First-principles data

r2SCAN+rVV10 gives tritin tetroxide [P21/c] a V/N of 16 Å3/atom.

r2SCAN predicts that stannite Cu2HgGeTe4 [I-42m] has a V/N of 29 Å3/atom.

r2SCAN+rVV10 gives Li2Tl2GeTe4 [Ibam] a V/N of 31 Å3/atom.

r2SCAN+rVV10 gives HgAg2SiSe2S2 [C2] a V/N of 24 Å3/atom.

HSE06 gives marcasite-type RuP2 [Pnnm] a V/N of 14 Å3/atom. As measured, it has a volume of 14.42 Å³/atom (diffraction).

r2SCAN+U predicts that V3Mn2O8 [C2/m] has a V/N of 11 Å3/atom.

r2SCAN predicts that Sc4Sb3S [Cmmm] has a V/N of 24 Å3/atom.

r2SCAN0 gives Ga4Sr3O9 [Cmm2] a V/N of 14 Å3/atom.

HSE06+D3 predicts that CsLi2BS3 [Pnma] has a V/N of 22 Å3/atom. Measurements on it find a volume of 23.10 Å³/atom (diffraction).

r2SCAN0 gives alamosite (lead metasilicate) a V/N of 15 Å3/atom. In the lab, it shows a volume of 14.93 Å³/atom (diffraction).

r2SCAN gives IrAg2O4 [C2/m] a V/N of 13 Å3/atom.

r2SCANh predicts that ZrMnO3 [R3c] has a V/N of 12 Å3/atom.